DFT results

TaNb₂AsP₂ (space group Imm2) by PBEsol => volume 16.0 Å³/atom
GeSi₅ (space group I-4m2) by vdW-DF3-opt2 => volume 20.7 Å³/atom
Sr₃ZnO (space group Pm-3m) by LDA => volume 25.5 Å³/atom
InAl4Sb4As (space group R3m) by LDA => volume 28.4 Å³/atom
Mn₂GeSe₄ (space group Cmmm) by PBEsol (remark: not the ground state) => volume 20.0 Å³/atom [measured: Mn2GeSe4 (Pnma): volume 23.35 Å³/atom (diffraction)]
ScAuS₂ (space group P3m1) by HSE06 => volume 20.7 Å³/atom
hexagonal ZrP (space group P63/mmc) by MS-B86bl => volume 18.7 Å³/atom [measured: ZrP (Fm-3m): volume 18.30 Å³/atom (diffraction)]
Cu₂CdPbS₂Se₂ (space group C2) by SG4 => volume 23.1 Å³/atom
InAl₆P₇ (space group Imm2) by vdW-DF2 => volume 22.4 Å³/atom
BaMg₂Sb₂ (space group I4/mmm) by PET-OMAD-S (machine-learned potential) => volume 29.8 Å³/atom [measured: BaMg2Sb2 (P-3m1): volume 31.92 Å³/atom (diffraction)]
NbW2Si6 (space group C222) by PET-OMat-S (machine-learned potential) => volume 14.0 Å³/atom
CaLaSbTe (space group R3m) by LDA => volume 31.7 Å³/atom
Sc₂AgIn (space group P4/mmm), under 1 GPa pressure by r2SCAN-L => volume 21.0 Å³/atom
BeCd₂Zn₃Te₆ (space group P3m1) by PBEsol => volume 28.9 Å³/atom
MoV₂ (space group Fd-3m) by LDA => volume 13.5 Å³/atom
TaRh₂ (space group Cmmm), biaxially strained by -0.8% in the (001) plane by PBEsol => volume 14.6 Å³/atom
Nb₆CN₅ (space group P-3m1) by PET-OMat-S (machine-learned potential) => volume 11.2 Å³/atom
Ta₂V₃Ni (space group R-3m) by PBEsol => volume 14.1 Å³/atom
wurtzite AlP (space group P63mc) by GFN1-xTB (tight binding) => volume 21.5 Å³/atom
VCr₃W₂ (space group Amm2) by SevenNet-0 (machine-learned potential) => volume 13.4 Å³/atom
Cd₃STe₂ (space group Imm2) by PBEsol => volume 30.7 Å³/atom
Tl2H2I3Br (space group Fmm2) by MS1 => volume 34.6 Å³/atom
V₂MnIr₃ (space group P4/mmm) by PET-OMat-S (machine-learned potential) => volume 14.1 Å³/atom
CdBeSSe (space group P3m1) by r2SCAN => volume 21.1 Å³/atom
ZrVBr6 (space group P-31m), at 4.5 GPa by r2SCAN+D3(BJ) => volume 25.3 Å³/atom
TiNiCuAl (space group F-43m) by AM05 => volume 12.8 Å³/atom
InGa₂BPN₃ (space group Cm) by PBEsol => volume 12.5 Å³/atom
α-cristobalite SiO₂, uniaxially strained by +2% along [001] by BKS (force field) => volume 13.4 Å³/atom [measured: unstrained SiO2 (P41212): volume 14.35 Å³/atom (diffraction)]
BaYAgSTeSe (space group Cmc2₁) by PBEsol => volume 26.4 Å³/atom
Mo₂TiTe₆ (space group R-3) by r2SCAN+rVV10 => volume 26.3 Å³/atom
In₄Ga₃P₃As₄ (space group R3m), uniaxially strained by +3% along [0001] by PBEsol => volume 25.0 Å³/atom
TiTa₂Sb (space group P4₂/mmc) by HSE06 => volume 18.0 Å³/atom